First-principles data

* SrTa2O6 (space group Pbcn): hybrid DFT (HSE06) phonon thermal conductivity along a at room temperature from the BTE with HSE06 force constants 2.65 W/mK, lattice contribution to the thermal conductivity along b at room temperature (Boltzmann transport, HSE06 hybrid functional) 2.36 W/mK, HSE06 lattice thermal conductivity κ_lat in the c direction at room temperature from the phonon Boltzmann equation 5.15 W/mK, phonon mean free path at 50% cumulative lattice thermal conductivity at room temperature (BTE, HSE06) 24.3 nm, directionally averaged lattice thermal conductivity κ_L of the isotopically pure crystal at room temperature from the HSE06 phonon BTE 3.42 W/mK, fraction of the scattering of heat-carrying phonons arising from four-phonon (4ph) processes in an HSE06 Boltzmann transport calculation at room temperature 6.0 %
* Li3RuO4 (121) surface (space group P2/c): DFT (r2SCAN) γ_surf 1.08 J/m²
* Rb4NaNb5O15 (space group Pm): r²SCANh computed bandgap energy 3.04 eV
* CuAu-ordered InAlAs2 (space group P-4m2), (110) surface: r²SCAN+rVV10 γ_surf 1.06 J/m²
* Mo3Pd2N (space group P4132), (310) surface: DFT (r2SCAN) WF 4.52 eV
* AgZn2InS4 (space group I-42m): DFT (r2SCAN) electronic part of the relative permittivity at the r²SCAN level 5.99
* Ho2Hg (space group I4/mmm): r²SCAN, for the best-conducting or the mean polarisation (remark: above a zero of ε1 at 1.92 eV that is too damped to count) lowest plasmon energy for the electric field along the most conductive direction or averaged over directions 12.86 eV
* weberite Ca2Sb2O7: r²SCAN+U bulk modulus 156 GPa; vs measured: bulk modulus 154.6 GPa (295 K, high-pressure X-ray diffraction to 9.23 GPa)